Calculated properties

## Ti$_{4}$RuCo$_{4}$Ni (P4/mmm)
PET-OMat-S (machine-learned potential) results
volume: 13.0 Å3/atom

## Sn$_{2}$PtS$_{6}$ (C2/m), under biaxial strain of -0.5% in the (001) plane
rev-vdW-DF2 results
volume: 21.4 Å3/atom

## Rb$_{2}$TeCl$_{4}$Br$_{2}$ (I4/mmm), uniaxially strained by -1.6% along [110]
HSE06 results
volume: 33.3 Å3/atom

## SnGeSSe3 (P3m1)
HSE06+D3 results
volume: 24.0 Å3/atom

## Ir$_{3}$Au (P4/mmm)
PET-OMat-S (machine-learned potential) results
volume: 15.3 Å3/atom

## In3GaAl2N6 (Pm), Pm order with 50% unlike pairs
PET-MAD-S 1.6 (machine-learned potential) results
volume: 12.9 Å3/atom

## ZrS (P4/nmm), +3% biaxial strain in the (110) plane
GGA-PBEsol results
volume: 18.2 Å3/atom
measured: unstrained ZrS (P4/nmm): volume 19.88 Å³/atom (diffraction)

## Mn$_{2}$Ir (C2/m)
r²SCAN results
volume: 11.8 Å3/atom

## Pt$_{4}$Cu$_{3}$Al (I4/mmm), under biaxial strain of +1% in the (001) plane
GGA-PBEsol results
volume: 13.5 Å3/atom

## Sr2CuNiO3Se (P4/nmm)
r²SCAN results
volume: 15.3 Å3/atom

## calcium titanium oxide (P4mm)
rigid-ion Morse (force field) results
remark: doubtful
volume: 11.4 Å3/atom
measured: CaTiO3 (Pnma): volume 11.17 Å³/atom (diffraction)

## La2Cu2O5 (Pbam), -1.6% biaxial strain in the (100) plane
r²SCAN results
volume: 12.2 Å3/atom
measured: unstrained La2Cu2O5 (Pbam): volume 12.52 Å³/atom (296 K, diffraction)

## PbGeSi (P-3m1)
HSE06 results
volume: 26.5 Å3/atom

## Sr$_{2}$UCdO$_{6}$ (Fm-3m)
r²SCAN results
volume: 15.5 Å3/atom

## Mn$_{3}$SnN (Cmcm)
HSE06 results
remark: doubtful: it relaxed to a cell whose proportions differ from the given one's by over 8%
volume: 16.3 Å3/atom

## Ba$_{2}$Ag$_{4}$Sn$_{3}$As (P-4m2)
GGA-PBEsol results
volume: 25.2 Å3/atom